{"compound": "D022 Pt3V", "method": "DFT (r2SCAN)", "mean atomic volume [Å³ per atom]": 14.8, "experiment": "volume 14.58 Å³/atom (diffraction)"}
{"compound": "Sc3Ca2S6", "space_group": "C2/m", "method": "r2SCAN+D3(BJ)-ATM", "ΔEf [eV per atom]": -2.40}